Computed values

With DFT (PBE), we obtain for tetragonal SnSiO4 [No. 113] a formation energy of -2.0 eV per atom.
In the lab, Cs2PtI6 (Fm-3m) shows a band gap of 1.3 eV (powder, experimental gap). With DFT (PBEsol), we obtain for vacancy-ordered double perovskite cesium hexaiodoplatinate a computed largest energy gap near the Fermi level of 0.435 eV and a computed E_gap (HOMO-LUMO) of 0.435 eV.
With DFT (PBE), we obtain for the (001) surface of FeB-type TiSi [Pnma] (7.5 Å film) a near-Fermi-level density of states (DOS, window half-width ≈ 0.2 eV) of 1.064 states/eV per atom.
As measured, TaS2 (Fmm2) has a volume of 35.06 Å³/atom (diffraction). Calculations on rhombohedral TaS2 (tantalum(IV) sulfide) [No. 166] with rev-vdW-DF2 yield an average volume per atom of 19 A^3/atom.
Calculations on a neutral tungsten vacancy (V(W)) in a sheet of WS2 (tungsten disulphide) (in the sulfur-rich limit, using a cell of 36 atoms) with PET-OMat-S (machine-learned potential) yield a formation energy of 3.3 eV.
In the lab, Au (fcc, Fm-3m) shows a mean surface energy of 1.4 J/m². Calculations on hcp gold(0001) surface [No. 194] (17.1 Å thick) with SevenNet-0 (machine-learned potential) yield an E_surf of 0.7 J/m^2.
With DFT (PBE), we obtain for the (0 1 0) surface of orthorhombic Pb2ZrTiO6 (PZT 50/50) [No. 38] (16.1 Å thick) an average nearest-neighbor distance of 2.029 Å, a slab thickness between the outermost nuclei of 15.61 Å and a shortest interatomic distance d_min of 1.745 Å.
With HSEsol, we obtain for trigonal Cd2HgS2Se(11-20) surface [No. 156] (8.4 Å thick) a computed E_g of 2.1 eV.